When 2H-WS2 is calculated with optB88-vdW, the theoretical largest eigenvalue gap in the neighborhood of the Fermi level is 1.029 eV and the theoretical occupied-unoccupied gap is 1.029 eV. As measured, it has a band gap of 1.38 eV.
We ran PBE+D3 on a two-dimensional structure of monoclinic As2Se3 (P21/c, No. 14) (3L) and found that its CBM depth below vacuum is 3.52 eV.
When the (110) facet of α′-FeCo (7.9 Å thick film) is calculated with PET-OMat-S (machine-learned potential), the E_surf is 2.32 J/m^2.
We ran r2SCAN on As substituting for Sb in Sb2O5 (C2/c) (1 in 8) (remark: doubtful) and found that its theoretical largest eigenvalue gap in the neighborhood of the Fermi level is 1.220 eV and its theoretical occupied-unoccupied gap is 1.220 eV. Experiment gives Sb2O5 (phase not stated) a band gap of 3.0 eV (anodic passive film on the metal).
When In2Ga2Se3Te (P3m1) (under -3% of biaxial strain in the (0001) plane (on the ordered crystal's own axes)) is calculated with PBE+D3(BJ), the a is 3.849 Å and the c-axis lattice parameter is 16.79 Å.
We ran PET-OMat-S (machine-learned potential) on the (010) facet of PdNiGeSi (P21/m, No. 11) (6.9 Å thick film) and found that its E_surf is 1.24 J/m^2.
We ran PBE on a two-dimensional structure of Sn2Ge2SSe3 (Pm, No. 6) (number of layers: 1) and found that its directional harmonic mean hole mass ⟨1/mh*⟩⁻¹ is 0.241 m_e.
When Ge5C3 (P-43m, No. 215) is calculated with LDA, the cell volume per atom is 13.7 Å3/atom.
We ran MACE-MPA-0 (machine-learned potential) on Pt substituting for Co in CoP3 (Im-3) (1 in 8) and found that its ΔE_sub is 0.12 eV.
We ran PBEsol on a (0001) slab of Ni (about 12 Å thick, with cobalt in place of the outermost nickel) and found that its average nearest-neighbor distance is 2.422 Å, its z_max − z_min of the atomic positions is 9.969 Å and its nearest-neighbor distance between a substituted site and the rest of the film is 2.411 Å.
When Cd substituting for In (site 3 of 3) in In3Ga2AlN6 (P3m1) (1 in 9) is calculated with PET-OMat-S (machine-learned potential), the ΔE_sub is 1.86 eV.
When Ba2SnO4 (I4/mmm, No. 139) is calculated with PBE, the a is 4.224 Å, the c-axis lattice parameter is 13.44 Å, the crystallographic density Dx is 6.335 g/cm3, the average nearest-neighbor distance is 2.263 Å and the shortest interatomic distance is 2.092 Å. In the lab, it shows a = 4.13, c = 13.27 Å. In the lab, Ba2SnO4 (I4/mmm) shows a density of 6.4 g/cm³ (nanostructure, experimental, nanocrystalline powder, hydrostatic in toluene).
When the (11-20) facet of CuPt-type Ga2AsSb (8.3 Å thick film) is calculated with PBEsol, the average nearest-neighbor distance is 2.493 Å, the extent of the slab's atomic coordinates along the surface normal is 7.195 Å and the shortest interatomic distance is 2.436 Å.
When a sheet of InGaSSe (P3m1) (3 layers) is calculated with r2SCAN+D4 (remark: doubtful), the CBM depth below vacuum is 4.44 eV.
We ran PBEsol on Ag2CuSn (P21/m) and found that its density of electronic states g(E) within roughly 0.2 eV on either side of the Fermi level is 0.248 states/eV per atom.
When ZrTiO4 (C2/m) is calculated with PBEsol, the shortest interatomic distance is 1.755 Å.
When neutral Vac_Se (site 4 of 4) in WMo3S4Se4 (Pm, No. 6) (24-atom supercell, referenced to the pure elements) is calculated with PBE (remark: doubtful: it includes the strain energy of another functional's geometry), the E_f is 2.41 eV.
When HfGeO4 (P21/m, No. 11) is calculated with LDA (remark: doubtful), the directional harmonic mean hole mass ⟨1/mh*⟩⁻¹ is 3.032 m_e.
When the (11-20) facet of InBi (P63/mmc, No. 194) (6.5 Å thick film) is calculated with PBE, the density of electronic states g(E) within roughly 0.4 eV on either side of the Fermi level is 0.607 states/eV per atom.
We ran PBE on the (010) surface of WMo3 (Cmmm) (8.9 Å film) and found that its average nearest-neighbor distance is 2.670 Å, its extent of the slab's atomic coordinates along the surface normal is 6.580 Å and its shortest interatomic distance is 2.654 Å.
When neutral Sn_i in Ge3Sn (P-4m2, No. 115) (32-site supercell, μ_Ge at the Ge-rich limit) is calculated with MACE-MPA-0 (machine-learned potential) (remark: doubtful: a label or description may not fit the structure that was computed), the E_f is 2.54 eV.
When the (100) surface of CsPbBr3 (I4/mcm) (7.9 Å film) is calculated with PET-MAD-S 1.6 (machine-learned potential), the E_surf is 0.12 J/m^2.
We ran PBEsol on the (001) facet of NaCl-type SnSe (14.9 Å thick film) and found that its CBM depth below vacuum is 4.00 eV. Experimentally, SnSe (orthorhombic (GeS-type, Pnma)) has an electron affinity of 4.03 eV ((100) face, photoemission plus optical absorption).
When the (100) facet of CdMnTe2 (Pmn21, No. 31) (9.2 Å thick film) is calculated with PBE (remark: not the ground state), the IP is 4.82 eV.
We ran rev-vdW-DF2 on Sc_Mo in WMoTe4 (P-6m2, No. 187) (sublattice concentration 1/4) (remark: doubtful: the moment doesn't fit the electron count, so bands are partly filled on this k-mesh) and found that its total magnetic moment per cell is 0.870 μ_B and its maximum local spin moment is 0.174 μ_B.
We ran PBEsol on Ge2SnSi3N8 (Pm, No. 6) and found that its crystallographic density Dx is 4.586 g/cm3, its average nearest-neighbor distance is 1.784 Å, its a is 7.812 Å, its length of lattice vector b is 3.046 Å, its c-axis lattice parameter is 7.945 Å and its β (conventional cell) is 118.2 °.
We ran revPBE on the (100) facet of Ca2Au2Pb (P4/mbm, No. 127) (4.0 Å thick film) (remark: doubtful: it includes the strain energy of another functional's geometry) and found that its E_surf is 0.62 J/m^2.
We ran PBEsol on the (100) surface of HfZrO4 (P21) (15.1 Å film) and found that its CBM depth below vacuum is 3.64 eV.
We ran r2SCAN on Cd2SSe (P-4m2, No. 115) and found that its a is 4.247 Å and its c-axis lattice parameter is 6.000 Å.
When the (001) facet of Ga2Al2GeO8 (C2/m, No. 12) (22.9 Å thick film) is calculated with WC (remark: doubtful: it includes the strain energy of another functional's geometry), the E_surf is 1.76 J/m^2.
We ran PBE0 on neutral Vac_Si in LuScSi2O7 (C2, No. 5) (periodic cell with 33 atoms) and found that its theoretical occupied-unoccupied gap is 3.467 eV, its total magnetic moment per cell is 4 μ_B and its maximum local spin moment is 0.909 μ_B.
When Bi4S4Br3Cl (Pm, No. 6) is calculated with PBE+D3(BJ), the E_form is -0.75 eV per atom.